DFT results

1. GdSeO3Cl(010) (space group Pnma, orthorhombic), thickness t = 10.5 Å: r2SCAN meta-GGA magnetic moment 1.17 Bohr magnetons per atom
2. MnBeTe2 (space group Cm, monoclinic): HSE06 hybrid DFT (remark: not the ground state) mean bond length at the Be site for 4-fold coordination 2.473 Å, mean bond length at the Mn site for 4-fold coordination 2.750 Å
3. double perovskite Sr2InNbO6(010) (space group P21/c, monoclinic), thickness t = 8.6 Å: HSE06 hybrid DFT computed direct band gap 3.965 eV
4. Cd3Zn2Se2Te3(100) (space group Imm2, orthorhombic), thickness t = 8.7 Å: DFT (PBEsol) CBM depth below vacuum 3.93 eV
5. Au2ZnAl2(010) (space group Pmmn, orthorhombic), thickness t = 8.7 Å: r2SCAN+D3(BJ) surface formation energy 1.37 J m-2
6. Sc4CNSe2 (space group P2/m, monoclinic): r2SCAN meta-GGA density of electronic states g(E) within roughly 0.4 eV on either side of the Fermi level 0.283 states/eV per atom
7. PbBiO2F(100) (space group P21/m, monoclinic), thickness t = 12.3 Å: DFT-LDA ionization energy 5.67 eV
8. MgIn2P2(10-10) (space group P63/mmc, hexagonal), thickness t = 10.2 Å: r2SCAN+D4 computed Eg 0.00 eV
9. Cs4TlCl5 (space group I4, tetragonal): DFT (PBEsol) (remark: doubtful) harmonic mean of the directional hole effective masses 2.020 m0
10. TiVWMn (space group F-43m), (110) surface, 10.6 Å film: HSE06 hybrid DFT density of electronic states g(E) within roughly 0.2 eV on either side of the Fermi level 0.933 states/eV per atom
11. Cu3Au-type NbIr3, W-for-Nb substitution (W_{Nb}), site fraction 1/8: r2SCAN meta-GGA lattice parameter along the a axis 3.900 Å, mean dopant–neighbour distance over the 12 closest atoms 2.737 Å, relative change in volume per atom -0.264 %
12. CuAlSe2 (space group R3m, rhombohedral), Zn-for-Al substitution (Zn_{Al}), site fraction 1/7: r2SCAN meta-GGA lattice parameter along the a axis 3.955 Å, length of lattice vector c 19.31 Å, mean dopant–neighbour distance over the 4 closest atoms 2.503 Å, relative change in volume per atom -0.125 %
13. In4Ga3AlSb8 (space group Pm), Zn substituting for Ga (site 1 of 3), 1 in 6: r2SCAN+D3(BJ)+SOC (remark: doubtful: it includes the strain energy of another functional's geometry) substitution energy 0.31 eV
14. Sr3Ca4Zn (space group P4/mmm): HSE06 hybrid DFT computed Eg 0.00 eV
15. Ga6AlAsSb6 (space group Imm2, orthorhombic), Te-for-Sb substitution (Te_{Sb}) (site 3 of 3), site fraction 1/12: r2SCAN meta-GGA (remark: doubtful) substitution energy 0.45 eV
16. NiCu2Al (space group P4/mmm, tetragonal): OFR2 density of electronic states g(E) within roughly 0.4 eV on either side of the Fermi level 0.422 states/eV per atom
17. B2 NiAl (space group Pm-3m, cubic): DFT (PBEsol) volume per atom 11.7 Å3/atom; vs expt.: volume = 11.96 Å³/atom (diffraction)
18. Lu4Pd3PtSi4 (space group C2, monoclinic): BEEF-vdW computed Eg 0.00 eV
19. Fe2CoAl4 (space group I4/mmm), Ni substituting for Al, 1 in 16: DFT (PBEsol) substitution energy 1.47 eV
20. LaIr2CoAl4 (space group R-3m), Rh substituting for Ir, 1 in 8: HSE06 hybrid DFT substitution energy -0.15 eV
21. Ti3Ru2Cu (space group P4/mmm, tetragonal), Pd-for-Cu substitution (Pd_{Cu}), site fraction 1/4: DFT (PBEsol) substitution energy -0.90 eV
22. ordered Mg0.25Cd0.75Se (space group P-43m, cubic): DD-r2SCANH computed Eg 2.47 eV
23. Co2Pd3Ni3 (space group Cm, monoclinic), neutral vacancy on the Pd sublattice (V_{Pd}) (next to 2 Co, 6 Ni and 4 Pd), 24-atom cell, chemical potentials of the pure elements: HSE06 hybrid DFT (remark: doubtful: it includes the strain energy of another functional's geometry) defect formation enthalpy ΔHf 1.55 eV
24. BaLa2FeS5 (space group I4/mcm, tetragonal), Sb-for-Fe substitution (Sb_{Fe}), site fraction 1/4: r2SCAN+rVV10 cell spin magnetic moment 11 μB, maximum site-projected spin moment 3.258 μB
25. KGaCr2O8 (space group C2/m, monoclinic): HISS computed largest energy gap near the Fermi level 4.357 eV, computed ε(lowest unoccupied) − ε(highest occupied) 4.357 eV
26. Ba4BiTeO (space group P21/m, monoclinic), neutral vacancy on the Bi sublattice (V_{Bi}), 28-atom cell, chemical potentials of the pure elements: GAM (remark: doubtful: it includes the strain energy of another functional's geometry) defect formation enthalpy ΔHf 2.23 eV
27. Au(0001), thickness t = 9.8 Å: TM density of electronic states g(E) within roughly 0.2 eV on either side of the Fermi level 0.304 states/eV per atom
28. NbCoP (space group P-62m, hexagonal): DFT (PBEsol) formation energy from the elements -0.94 eV/atom
29. PuRu2Si2(100) (space group I4/mmm, tetragonal), thickness t = 4.1 Å: HSE06 hybrid DFT E_vac − EF 4.43 eV
30. Nb3Au2(110) (space group I4/mmm, tetragonal), thickness t = 4.8 Å: vdW-DF2 density of electronic states g(E) within roughly 0.2 eV on either side of the Fermi level 0.867 states/eV per atom
31. LaPSe (space group Pnma, orthorhombic), neutral vacancy on the P sublattice (V_{P}), supercell size: 24 atoms: r2SCAN+D3(BJ) cell spin magnetic moment 1 μB, maximum site-projected spin moment 0.129 μB
32. TiMo2Si2C5 (space group R3m), W substituting for Ti, 1 in 4: r2SCAN meta-GGA lattice parameter along the a axis 3.169 Å, length of lattice vector c 40.72 Å, mean dopant–neighbour distance over the 4 closest atoms 1.977 Å, relative change in volume per atom 0.034 %